DFT results

Experimentally, unstrained Pt (native platinum, Fm-3m) has a density of 21.5 g/cm³. Calculations on Pt [Fm-3m] (+1.5% biaxial strain in the (001) plane) with PBEsol yield a density of 21.38 g/cm³, a mean distance to the nearest neighbour of 2.761 Å, a shortest distance from Pt to its first shell of neighbours of 2.761 Å, a longest distance from Pt to its first shell of neighbours of 2.812 Å and a strain normal to the (001) plane of -2.198 %.
With PBEsol, we obtain for Zn2CaSr3N4 [Amm2, No. 38] a density of 4.528 g/cm³, a mean distance to the nearest neighbour of 2.084 Å, a lattice constant a of 5.328 Å, a lattice constant b of 5.335 Å, a lattice constant c of 12.64 Å and a mean distance from Ca to its 5 nearest neighbours of 2.616 Å.
With PBEsol, we obtain for AlGa3P4 [P-4m2, No. 115] a density of 3.703 g/cm³, a mean distance to the nearest neighbour of 2.357 Å, a lattice constant a of 3.851 Å, a lattice constant c of 10.89 Å and a mean distance from the Ga site to its 4 nearest neighbours of 2.357 Å.
Calculations on Al2AuCo [Fm-3m, No. 225] with PBEsol yield a density of 9.489 g/cm³, a mean distance to the nearest neighbour of 2.602 Å, a lattice constant a of 6.008 Å and a mean distance from the Au site to its 8 nearest neighbours of 2.602 Å.
Calculations on Ga3PN2 [I-4m2, No. 119] with PBEsol yield a density of 5.337 g/cm³, a mean distance to the nearest neighbour of 2.044 Å, a lattice constant a of 3.420 Å, a lattice constant c of 14.26 Å and a mean distance from the N site to its 4 nearest neighbours of 2.001 Å.
Calculations on HfTi2ZrN4 [P4mm, No. 99] with PBEsol yield a density of 8.263 g/cm³, a mean distance to the nearest neighbour of 2.105 Å, a lattice constant a of 3.114 Å, a lattice constant c of 8.738 Å and a mean distance from the Hf site to its 6 nearest neighbours of 2.210 Å.
Calculations on IrMo3 [P-6m2, No. 187] with PBEsol yield a density of 13.21 g/cm³, a mean distance to the nearest neighbour of 2.727 Å, a lattice constant a of 2.746 Å, a lattice constant c of 9.240 Å and a mean distance from the Mo site to its 12 nearest neighbours of 2.787 Å.
Calculations on ScAlN2 [R-3m] with PBEsol yield a density of 4.259 g/cm³, a mean distance to the nearest neighbour of 2.121 Å, a lattice constant a of 3.023 Å, a lattice constant c of 29.54 Å and a mean distance from the Al site to its 6 nearest neighbours of 2.087 Å.
Measurements on unstrained ZrZn2 (cubic, Fd-3m) find a density of 7.16 g/cm³. With PBEsol, we obtain for C15 ZrZn2 [Fd-3m] (-2% uniaxial strain along [001]) a density of 7.712 g/cm³, a mean distance to the nearest neighbour of 2.694 Å, a shortest distance from Zn to its first shell of neighbours of 2.555 Å, a longest distance from Zn to its first shell of neighbours of 2.589 Å and a mean transverse strain of 0.597 %.
Calculations on Cu6RhAl [P-6m2, No. 187] with PBEsol yield a density of 8.861 g/cm³, a mean distance to the nearest neighbour of 2.553 Å, a lattice constant a of 5.147 Å, a lattice constant c of 4.176 Å and a mean distance from the Al site to its 12 nearest neighbours of 2.573 Å.
With r2SCAN, we obtain for Si2N [P42/mnm, No. 136] a density of 1.698 g/cm³, a mean distance to the nearest neighbour of 1.620 Å, a lattice constant a of 6.844 Å, a lattice constant c of 2.931 Å and a mean distance from the Si site to its 3 nearest neighbours of 2.494 Å.
In experiments on Mg (P63/mmc), the density is 1.74 g/cm³ (HCP, 298 K) and a = 3.209, c = 5.211 Å (hcp). With PBEsol, we obtain for hcp Mg a density of 1.795 g/cm³, a mean distance to the nearest neighbour of 3.167 Å, a lattice constant a of 3.169 Å, a lattice constant c of 5.171 Å and a mean distance from the Mg site to its 12 nearest neighbours of 3.168 Å.
With PBEsol, we obtain for Ga4P3N [P-43m] a density of 4.548 g/cm³, a mean distance to the nearest neighbour of 2.154 Å, a lattice constant a of 5.203 Å, a mean distance from P to its 4 nearest neighbours of 2.329 Å and a mean distance from N to its 4 nearest neighbours of 2.049 Å.
Experiment gives Rh2Sr (Fd-3m) a density of 8.605 g/cm³ (Cu2Mg type (C15)) and a = 7.695 Å (MgCu2 type, sintered under argon). With r2SCAN, we obtain for Rh2Sr [Fd-3m, No. 227] a density of 8.569 g/cm³, a mean distance to the nearest neighbour of 2.876 Å, a lattice constant a of 7.691 Å and a mean distance from the Rh site to its 6 nearest neighbours of 2.719 Å.
Experiment gives CdSiAs2 (I-42d) a density of 5.12 g/cm³ (chalcopyrite, from lattice constants) and a = 5.884, c = 10.882 Å (chalcopyrite, 298 K). With PBEsol, we obtain for chalcopyrite CdSiAs2 [I-42d, No. 122] a density of 5.067 g/cm³, a mean distance to the nearest neighbour of 2.435 Å, a lattice constant a of 5.886 Å, a lattice constant c of 10.98 Å and a mean distance from the Si site to its 4 nearest neighbours of 2.371 Å.
Experiment gives unstrained Cu (cubic, Fm-3m) a density of 8.96 g/cm³ (298 K). Calculations on Cu [Fm-3m, No. 225] ((001) plane strained biaxially by -0.8%) with PBEsol yield a density of 9.364 g/cm³, a mean distance to the nearest neighbour of 2.500 Å, a shortest distance from Cu to its first shell of neighbours of 2.500 Å, a longest distance from Cu to its first shell of neighbours of 2.525 Å and a strain normal to the (001) plane of 1.158 %.
Calculations on Al3P2As [I-4m2, No. 119] with PBEsol yield a density of 2.837 g/cm³, a mean distance to the nearest neighbour of 2.389 Å, a lattice constant a of 3.918 Å, a lattice constant c of 16.61 Å and a mean distance from the Al site to its 4 nearest neighbours of 2.399 Å.
Calculations on Ca2SrNSb [P4/mmm, No. 123] with PBEsol yield a density of 4.206 g/cm³, a mean distance to the nearest neighbour of 2.649 Å, a lattice constant a of 4.845 Å, a lattice constant c of 5.105 Å, a mean distance from Ca to its 2 nearest neighbours of 2.423 Å and a mean distance from Sr to its 2 nearest neighbours of 2.553 Å.
With PBEsol, we obtain for Ca3PCl3 perovskite ((001) plane strained biaxially by -1.5%) a density of 2.466 g/cm³, a mean distance to the nearest neighbour of 2.771 Å, a shortest distance from P to its first shell of neighbours of 2.771 Å, a longest distance from P to its first shell of neighbours of 2.824 Å and a strain normal to the (001) plane of 0.396 %.
In the lab, BN (zincblende, F-43m) shows a density of 3.45 g/cm³ (298 K). Calculations on BN [Fmm2, No. 42] with rev-vdW-DF2 yield a density of 2.286 g/cm³, a mean distance to the nearest neighbour of 1.450 Å, a lattice constant a of 2.514 Å, a lattice constant b of 6.597 Å, a lattice constant c of 4.348 Å and a shortest distance from B to another atom of 1.450 Å.
Measurements on Cs2SiF6 (Fm-3m) find a = 8.89 Å (K2PtCl6 type (J1_1)). Calculations on Cs2SiF6 [Fm-3m, No. 225] with PBEsol yield a density of 3.940 g/cm³, a mean distance to the nearest neighbour of 2.034 Å, a lattice constant a of 8.826 Å and a mean distance from the Cs site to its 12 nearest neighbours of 3.159 Å.
In experiments on unstrained Li3P (Na3As type, P63/mmc), the density is 1.43 g/cm³ (298 K). Calculations on Na3As-type Li3P ((11-20) plane strained biaxially by -1%) with PBEsol yield a density of 1.529 g/cm³ and a strain normal to the (11-20) plane of 0.243 %.
Calculations on HfTiC2 [P4/mmm, No. 123] with PBEsol yield a density of 9.314 g/cm³, a mean distance to the nearest neighbour of 2.230 Å, a lattice constant a of 3.164 Å, a lattice constant c of 4.460 Å and a mean distance from the Hf site to its 6 nearest neighbours of 2.235 Å.
In experiments on BiBaLi (P63/mmc), a = 4.992 Å (single crystal, 200 K, single-crystal X-ray diffraction). With PBEsol, we obtain for BiBaLi [P63/mmc, No. 194] a density of 6.090 g/cm³, a mean distance to the nearest neighbour of 3.130 Å, a lattice constant a of 4.972 Å, a lattice constant c of 8.997 Å and a mean distance from the Bi site to its 3 nearest neighbours of 2.871 Å.
Experimentally, AuKF6 (R-3m) has a = 7.496, c = 7.315 Å (diffraction). Calculations on AuKF6 [R-3m, No. 166] with PBEsol yield a density of 4.714 g/cm³, a lattice constant a of 7.660 Å and a lattice constant c of 7.280 Å.
With PBEsol, we obtain for Zr3HfN4 [P4/mmm, No. 123] a density of 9.018 g/cm³, a mean distance to the nearest neighbour of 2.253 Å, a lattice constant a of 3.212 Å, a lattice constant c of 9.071 Å and a mean distance from the Zr site to its 6 nearest neighbours of 2.273 Å.
Calculations on CaMg2 [P6/mmm] with PBEsol yield a density of 1.747 g/cm³, a mean distance to the nearest neighbour of 3.196 Å, a lattice constant a of 5.289 Å, a lattice constant c of 3.480 Å and a mean distance from the Mg site to its 10 nearest neighbours of 3.369 Å.
As measured, ZnS (phase not stated) has a density of 4.102 g/cm³. With PBEsol, we obtain for ZnS [P63/mmc, No. 194] a density of 5.061 g/cm³, a mean distance to the nearest neighbour of 2.519 Å, a lattice constant a of 3.563 Å, a lattice constant c of 5.816 Å and a shortest distance from Zn to another atom of 2.519 Å.
Experiment gives AuY (Pm-3m) a = 3.559 Å (diffraction). Calculations on B2 AuY [Pm-3m, No. 221] with PBEsol yield a density of 10.64 g/cm³, a mean distance to the nearest neighbour of 3.072 Å, a lattice constant a of 3.547 Å and a mean distance from the Y site to its 8 nearest neighbours of 3.072 Å.
With PBEsol, we obtain for TiW2Ta [Pmmm, No. 47] a density of 15.41 g/cm³, a mean distance to the nearest neighbour of 2.742 Å, a lattice constant a of 3.165 Å, a lattice constant b of 4.479 Å, a lattice constant c of 4.535 Å and a mean distance from the Ti site to its 8 nearest neighbours of 2.754 Å.
Calculations on LaN2 [Fm-3m, No. 225] with r2SCAN yield a density of 5.575 g/cm³, a mean distance to the nearest neighbour of 2.527 Å, a lattice constant a of 5.837 Å and a mean distance from the N site to its 4 nearest neighbours of 2.527 Å.
With PBEsol, we obtain for Be4TeS3 [P-43m, No. 215] a density of 3.366 g/cm³, a mean distance to the nearest neighbour of 2.163 Å, a lattice constant a of 5.042 Å, a mean distance from Te to its 4 nearest neighbours of 2.330 Å and a mean distance from S to its 4 nearest neighbours of 2.139 Å.